Simulation summary

- calcium oxide CaO₂ [#33]: OFR2 theoretical band gap 3.58 eV
- AlGaB₂P₄ [#156]: RPA@r2SCAN energy of formation -0.30 eV/atom
- ruthenium nitride RuN₄ [#2]: r2SCAN+D3(BJ) volume 8.4 Å³/atom
- HgLi₂GeS₃Se [#1], ordered P1 structure with 50% unlike-atom pairs: SevenNet-0 (machine-learned potential) transverse speed of sound in a polycrystal 1.738 km/s, elastic Debye temperature 203.5 K
- indium gallium aluminum telluride InGaAlTe₄ [#113], ordered P4̄ structure with 33% unlike-atom pairs: vdW-DF2 density of states within about 0.4 eV of the Fermi level 0.276 states/eV per atom
- cesium ytterbium oxide CsYbO₂ [#166]: hybrid DFT (HSE06) volume 17.6 Å³/atom
- HfSiO4 [F-43m]: DFT (PBEsol) energy of formation -3.05 eV/atom; vs expt.: HfSiO4 (I41/amd): formation enthalpy = -2050 kJ/mol, or -3.542 eV/atom (powder, 298 K, drop solution calorimetry)
- Pd-Pt-Ni-Ga compound PdPtNiGa [#129]: hybrid DFT (HSE06) lowest optical phonon at the zone centre (negative if imaginary) 69.74 cm⁻¹
- Mn2NiGa3 [P4/mmm]: MACE-MPA-0 (machine-learned potential) bulk modulus 128 GPa
- ZnAg₂SiSSe₃ [#8], +2.4% (001) biaxial strain: B3LYP theoretical band gap 2.13 eV
- potassium nickel chloride K₂NiCl₅ [#107]: MACE-MPA-0 (machine-learned potential) volume 28.8 Å³/atom
- lead zirconium selenide PbZrSe₃ [#38]: DFT (r2SCAN) energy of formation -1.02 eV/atom
- Ag2O3 [Fdd2], +2.25% shear strain between [010] and [001]: PET-OMat-S+D3(BJ) (machine-learned potential) energy relative to the unstrained cell 0.899 meV/atom, shear stress 1.021 GPa
- platinum selenide Pt₃Se₄ [#12]: MACE-MPA-0 (machine-learned potential) energy of formation -0.19 eV/atom
- indium gallium aluminum nitride InGa₃Al₂N₆ [#146], (112̄0) biaxial strain, ε∥ = -3%, ε⊥ = 0: DFT (PBEsol) mean electron mass 0.22 m_e
- PbCd₃S₃Se [#123]: DFT-LDA volume 21.0 Å³/atom
- Ca₂CdPBi [#36], ε_[100] = -0.75%, uniaxial: evGW@r2SCAN theoretical band gap 1.19 eV
- Ru-Al compound RuAl₂ [#63]: DFT (r2SCAN) transverse speed of sound in a polycrystal 4.024 km/s, elastic Debye temperature 556.1 K; vs expt.: RuAl2 (orthorhombic TiSi2 type, Fddd): Debye temperature = 520 K (ceramic, from elastic constants, ultrasonic pulse echo)
- Sc4CSeS2 [P-1], -2.4% biaxial strain in the (001) plane: PET-OMat-S (machine-learned potential) energy relative to the unstrained cell 12.65 meV/atom, mean in-plane stress, positive in tension -5.084 GPa
- Co-Pt-In compound CoPt₂In₃ [#164]: rVV10 volume 18.1 Å³/atom
- U-Co-Ga compound UCoGa₅ [#123]: BEEF-vdW energy of formation -0.32 eV/atom
- magnesium cadmium selenide MgCdSe₂ [#38], +1% (100) biaxial strain: PET-OMat-S (machine-learned potential) volume 30.3 Å³/atom
- TaSSe, two-dimensional structure, uniaxial ε = +2% along the shortest lattice translation: DFT (r2SCAN) (remark: without LO-TO splitting) top optical phonon 362 cm-1
- titanium vanadium nitride Ti₃V₂N₄ [#12], 4 GPa: DFT (r2SCAN) volume 9.8 Å³/atom
- C₄H₉NO₄Se [#7], 3 GPa: B3PW91 theoretical smallest direct gap 5.377 eV
- cadmium gallium sulfide CdGa₄S₇ [#15]: MACE-MPA-0 (machine-learned potential) energy of formation -0.64 eV/atom
- O [#92], 4 GPa: HSE06+D3(BJ) largest spin moment on one atom 0.837 μB
- Ba2Au2HfS5 [C2/m]: PET-MAD-S 1.6 (machine-learned potential) lowest optical phonon at the zone centre (negative if imaginary) 18.97 cm⁻¹
- manganese gallium germanide MnGaGe [#129], +2.4% (001) biaxial strain: LDA+SOC density of states within about 0.2 eV of the Fermi level 0.813 states/eV per atom, largest spin moment on one atom 1.540 μB, largest orbital moment on one atom, in size 0.024 μB; vs expt.: unstrained MnGaGe (Cu2Sb type, P4/nmm): ordered moment = 1.66 μB (for Mn, M(I) site)
- C₁₆H₁₀HgN₄S₄ [#5]: HSE06+D3 shortest distance from S to its first shell of neighbours 1.631 Å, longest distance from S to its first shell of neighbours 1.723 Å
- Sc₂Te₂Se [#71]: LAK (remark: doubtful: it includes the strain energy of another functional's geometry) energy of formation -1.42 eV/atom
- Sr-Ir compound Sr₃Ir [#182]: hybrid DFT (HSE06) density of states within about 0.2 eV of the Fermi level 0.472 states/eV per atom, shear modulus (Hill average) 12.98 GPa, Young's modulus (Hill average) 32.54 GPa, elastic constant C11 36.60 GPa, elastic constant C12 13.11 GPa, elastic constant C13 14.20 GPa